Simulation summary

crystal; space group; case; method; remark; total magnetic moment per atom [μB per atom]; experimental value
Cs2NiF5; No. 123; -; r²SCAN; -; 0.0; -
L12 PtCo3; -; -1.6% equibiaxial strain in (110); r²SCAN; -; 1.5; -
Co5Pd3; R3m; at 5 GPa; r²SCAN; -; 1.3; -
VFePdNi; No. 10; in the MnFePdNi lattice; TM; doubtful; 0.6; -
cubic perovskite TlNiF3; No. 221; +1% equibiaxial strain in (110); HSE06; -; 0.0; unstrained TlNiF3 (6H, P63/mmc): saturation moment per atom = 0.084 μB (77 K)
ScMnGe; Pnma; -; HSE06; -; 0.0; -
FeCu3C6N6; P-31m; on the lattice of FeAg3C6N6; mBEEF; -; 0.1; -
TbCu4Au; No. 216; -; PBEsol; -; 1.0; -
WMn2Al; No. 123; in the WMn2In lattice; rSCAN; -; 1.4; -
NaCl-type PuSb; -; +2.25% equibiaxial strain in (001); PBEsol; -; 2.5; unstrained PuSb (Fm-3m): saturation moment per atom = 0.34 μB (single crystal, 5 K, SQUID magnetization)
MoCo3; No. 187; -; LDA; -; 0.8; -
InGaCrAlO6; No. 146; up-up-down magnetic order; SOGGA; -; 0.1; -